First-principles data

LuBrI2 (space group P21/m) was studied in DD-RSH-CAM+SOC, where its calculated band gap equals 4.0 eV. Sn2Si3Se6 (space group C2) was studied in PET-MAD-S 1.6 (machine-learned potential), where its volume equals 24 Å³ per atom. Within optB88-vdW, LaRu2SiAs (space group I4mm) (-1% isotropic strain within the (001) plane) is found to have a volume of 18 Å³ per atom. Ti6Nb3Ni2Pd (space group Cmmm) was studied in GGA-PBEsol (remark: doubtful: it relaxed to a cell whose proportions differ from the given one's by over 8%), where its volume equals 15 Å³ per atom. Within LC-ωPBE, SrZnO2 (space group R-3m) (+1.2% isotropic strain within the (0001) plane) is found to have a calculated smallest direct gap of 9.859 eV. In the lab, SrZnO2 (Pnma) shows a band gap of 3.95 eV (nanostructure, optical absorption edge). HfFeIrAl (space group F-43m) was studied in GGA-PBEsol (remark: doubtful: the gap is so narrow that the bands may be crossed or inverted), where its calculated band gap equals 0.1 eV. Li4AgI5 (space group R3m) was studied in r²SCAN, where its hole mass (harmonic mean over directions) equals 0.780 m_e. Within HSE06, TiZrGe (space group P4/nmm) is found to have a calculated band gap of 0.0 eV. Within GGA-PBEsol, CsTlY2Se4 (space group P-6m2) is found to have an electron effective mass of 0.63 electron masses. SnGeSi2O8 (space group C2/m) was studied in WC, where its calculated band gap equals 2.5 eV. Zn4Hf4Bi3Sb (space group I4mm) was studied in r²SCAN, where its volume equals 22 Å³ per atom. Within r²SCAN, BaBi2ZrO6 (space group R-3) (1.5 GPa) is found to have a lowest optical phonon at the zone centre (negative if imaginary) of 53.50 cm⁻¹, a mean electronic relative permittivity of 4.719, a long-wavelength refractive index (mean over directions) of 2.172 and a birefringence (extraordinary less ordinary index) of -0.039.